Calculated properties

EAM (force field) run on Ni2PtFe4 (R-3m) finished: bulk modulus = 186 GPa
TASK run on InGaAsSb (Pmm2), under uniaxial strain of +1% in the [010] direction finished: computed E_gap = 0.00 eV
SevenNet-0 (machine-learned potential) run on ZnHgSSe (P3m1), ε_biax = -4.5% in the (0001) plane finished: energy difference ΔE with respect to the unstrained lattice = 27.63 meV/atom, average in-plane normal stress (+ tensile, − compressive) = -4.122 GPa
PBEsol run on copper (Cu) finished: mass density = 9.336 g cm⁻³, mean NN distance = 2.519 Å, cell length a = 3.562 Å, ⟨d_NN⟩ (Cu site, 12-fold coordination) = 2.519 Å; vs lab value: density = 8.9 g/cm³ (fcc), a = 3.615 Å (face-centered cubic, 300 K)
GFN1-xTB (tight binding) run on ordered Sn0.5Ge0.5 (F-43m) finished: modulus of rigidity (Hill average) = 22.94 GPa, E_VRH = 61.57 GPa, C11 = 86.48 GPa, C12 = 54.31 GPa, C44 = 29.10 GPa
r2SCAN+rVV10 run on chromium triiodide (CrI3) (R-3) finished: maximum local spin moment = 3.067 Bohr magnetons; vs lab value: ordered moment = 3 μB (for Cr, 4 K, neutron powder diffraction)
PBE run on PZT 60/40 (Pb5Zr3Ti2O15) (R3m), ε_biax = -1.2% in the (0001) plane finished: atomic volume = 13.9 Å3/atom
PW91 run on AlIn2Lu (P4/mmm) finished: modulus of rigidity (Hill average) = 30.21 GPa, E_VRH = 77.76 GPa, C11 = 102.7 GPa, C12 = 38.44 GPa, C13 = 41.46 GPa, C33 = 99.10 GPa
PBEsol run on Hf2CaPbO6 (P4/mmm), at p = 3 GPa finished: orientationally averaged effective hole mass (harmonic average) = 0.510 m₀
SevenNet-l3i5 (machine-learned potential) run on ordered Al0.5In1.5O3 (R3) finished: lowest ω_opt(Γ) (< 0 if imaginary) = 129.6 cm-1
SevenNet-0 (machine-learned potential) run on TaSiC2 (P6_3mc) (remark: doubtful: it relaxed to a cell whose proportions differ from the given one's by over 8%; without LO-TO splitting) finished: ω_max(Γ) = 758 cm-1
PBEsol run on B2 CuTi (Pm-3m) finished: atomic volume = 14.1 Å3/atom; vs lab value: CuTi (P4/mmm): volume = 14.08 Å³/atom (diffraction)
HSE06 run on InSc2YN4 (R-3m), under uniaxial strain of -1.2% in the [0001] direction finished: computed minimum direct band gap = 2.744 eV
PBEsol run on IrPtSi (Pm) finished: mass density = 16.12 g cm⁻³, mean NN distance = 2.386 Å, cell length a = 6.149 Å, lattice constant b = 3.727 Å, c lattice constant = 6.152 Å, β (conventional cell) = 114.5 degrees
MACE-MPA-0 (machine-learned potential) run on ordered In0.5Ga0.5Sb (P3m1) (remark: without LO-TO splitting) finished: ω_max(Γ) = 194 cm-1
GFN1-xTB (tight binding) run on WMoS2Se2 (P3m1), +3% biaxial strain in the (0001) plane finished: energy difference ΔE with respect to the unstrained lattice = 18.82 meV/atom, average in-plane normal stress (+ tensile, − compressive) = 5.267 GPa
SevenNet-0 (machine-learned potential) run on EuFe2PAs (I4mm) finished: C44 = 20.21 GPa
rVV10 run on 1T-vanadium diselenide finished: magnetization M = 0.26 μB/atom
PBE run on NiPt2Ge2 (Amm2), under uniaxial strain of +0.5% in the [100] direction finished: density of states within about 0.2 eV of the Fermi energy = 0.431 states/eV per atom, energy difference ΔE with respect to the unstrained lattice = 0.144 meV/atom, longitudinal stress in uniaxial tension (+) or compression (−) = 0.514 GPa
PBE+rVV10L run on ZrV (Pm-3m), under uniaxial strain of +2.4% in the [001] direction finished: atomic volume = 18.9 Å3/atom
PBE+D3(BJ) run on BiSb3Se4Te2 (Pm), ε_biax = +3% in the (001) plane finished: energy difference ΔE with respect to the unstrained lattice = 11.32 meV/atom, average in-plane normal stress (+ tensile, − compressive) = 2.096 GPa
LDA run on rock-salt lutetium monosulfide finished: density of states within about 0.2 eV of the Fermi energy = 0.392 states/eV per atom, mean Fermi speed = 9.926 10⁵ m/s, modulus of rigidity (Hill average) = 55.58 GPa, E_VRH = 144.8 GPa, C11 = 315.8 GPa, C12 = 25.41 GPa
Stillinger-Weber (force field) run on ordered Hg0.5Zn0.5Te (P3m1), ε_biax = +1.5% in the (0001) plane finished: energy difference ΔE with respect to the unstrained lattice = 3.643 meV/atom, average in-plane normal stress (+ tensile, − compressive) = 1.255 GPa
LDA run on Al4P2AsSb (Pmm2) finished: aggregate compressional wave velocity V_P = 6.242 km s⁻¹, aggregate shear-wave velocity V_S = 3.546 km s⁻¹, θ_D from elastic constants = 415.9 K